DFT results

In3P2As (#21)
functional: r2SCAN+SOC
ΔEf: -0.38 eV/atom

Sn2Pd (#225), under uniaxial strain of -3% in the [001] direction
functional: HSE06
remark: doubtful
strain energy per atom: 3.048 meV per atom

ZnMn3N antiperovskite
functional: r2SCAN+SOC
calculated VBM–CBM gap: 0.00 eV

SnAg2MgTe4 (#82), under uniaxial strain of +1.2% in the [100] direction
functional: MACE-MPA-0 (machine-learned potential)
remark: without LO-TO splitting
top zone-centre optical mode: 216 cm^-1

MoCr3Ti2 (#166)
functional: HSEsol
calculated VBM–CBM gap: 0.00 eV

ScAl3O6 (#148)
functional: mTASK
calculated lowest direct bandgap: 6.913 eV

ZnCdMg2Se4 (#121), in the unit cell of Mg2CdZnS4
functional: LC-ωPBE
calculated VBM–CBM gap: 7.99 eV

SrBaGe (#216)
functional: LC-ωPBE
calculated lowest direct bandgap: 4.554 eV

PdP2O6 (#53), under uniaxial strain of -1.5% in the [100] direction
functional: HLE17
calculated lowest direct bandgap: 1.973 eV

TiNbC2 (P-6m2)
functional: r2SCAN+SOC
mean atomic volume: 12.6 Å^3/atom

Al3ZnRu2 (#65)
functional: HSE06
frequency of the lowest Γ-point optical mode (negative values denote imaginary frequencies): 95.87 cm^-1

Ag2Cu2Ni (#8)
functional: WC
ΔEf: 0.18 eV/atom

rock-salt GaN
functional: r2SCAN+D3(BJ)
mean atomic volume: 9.3 Å^3/atom
experiment: GaN (P63mc): volume = 11.52 Å³/atom (diffraction)

Zn3CdSe4 (#115), biaxial ε∥ = -0.75%, (110) plane
functional: r2SCAN
remark: without LO-TO splitting
top zone-centre optical mode: 231 cm^-1

InAl5N4P2 (P3m1)
functional: rev-vdW-DF2
DOS within ~0.4 eV of EF: 0.120 states/eV per atom

In2Mn (#123)
functional: r2SCAN
DOS within ~0.4 eV of EF: 0.502 states/eV per atom
spin polarisation near the Fermi level: -17.64 %
highest Γ-point phonon frequency of the simulation cell: 220.8 cm^-1
maximum local spin moment: 3.760 μB

TiCu2Na2Te4 (#12)
functional: PBEsol
ΔEf: -0.55 eV/atom

Cu3Au-type SnPt3, biaxial ε∥ = -0.5%, (111) plane
functional: vdW-DF-C09
mean atomic volume: 16.2 Å^3/atom
experiment: unstrained SnPt3 (Pm-3m): volume = 16.00 Å³/atom (diffraction)

CdHgSTe (Pmm2)
functional: TPSS
ΔEf: -0.28 eV/atom

AgNb5 (#65), in the unit cell of Nb5Cu
functional: HSE06
frequency of the lowest Γ-point optical mode (negative values denote imaginary frequencies): 111.3 cm^-1

AlZnMgCuTe4 (#82)
functional: r2SCAN+D4
average electronic part of the relative permittivity: 7.286
mean long-wavelength refractive index: 2.699

Al2ZnCu4Ti (#123)
functional: LDA
mean atomic volume: 12.6 Å^3/atom

MoW2Ti2Ta (#38)
functional: GAM
ΔEf: 0.00 eV/atom

InAl4CuO8 (#160)
functional: r2SCAN+D3(BJ)
ΔEf: -2.60 eV/atom